DFT results

Formula, Symmetry, Case, Functional, Remark, Result, experimental value
Li2TiGeO5, "P4/nmm, tetragonal", at 10 gigapascals, PBEsol, -, change in volume -8.424 %, -
RbPbI2Br, "P4/mmm, tetragonal", -, LDA, doubtful: it includes the strain energy of another functional's geometry, energy relative to the Pmmm structure 8.81 meV/atom, -
BaSrZr2O6, "Amm2, orthorhombic", -, PBEsol, -, volume 14 Å³/atom, -
Fe2CoNi5, Pmmm, -, MEAM (force field), -, bulk modulus 191 GPa, -
LaNi2Sn2, "I4/mmm, tetragonal", at 2 gigapascals, r²SCAN, -, change in volume -1.976 %, -
Hf2AlTiC4, "Pmmm, orthorhombic", "uniaxial [100] strain of +1%, laterally clamped", PET-OMAD-S (machine-learned potential), -, "energy relative to the unstrained cell 1.452 meV/atom; uniaxial stress, positive in tension 4.133 GPa", -
Ba3ZrTi2O9, "P4/mmm, tetragonal", "under biaxial strain of -3.6% in the (001) plane, other dimensions fixed", rigid-ion Morse (force field), -, "energy relative to the unstrained cell 49.03 meV/atom; mean in-plane stress, positive in tension -17.91 GPa", -
antifluorite dilithium sulfide, "Fm-3m, cubic", -1% (001) biaxial strain, PBEsol, -, "energy relative to the unstrained cell 0.916 meV/atom; mean in-plane stress, positive in tension -0.989 GPa", -
ZnCl2, -, "sheet, +2% biaxial strain in its plane", revPBE+D3(BJ), -, ionization potential 7.8 eV, -
zincblende boron monophosphide, "F-43m, cubic", -, PBE, -, volume 12 Å³/atom, volume = 11.77 Å³/atom (diffraction)
Sn3Ge4Si3, Cm, -, PBEsol, -, density of states within about 0.2 eV of the Fermi level 0.074 states/eV per atom, -
Pb2ZrHfO6, "P4mm, tetragonal", -, revPBE, doubtful: it includes the strain energy of another functional's geometry, formation energy -2.3 eV/atom, -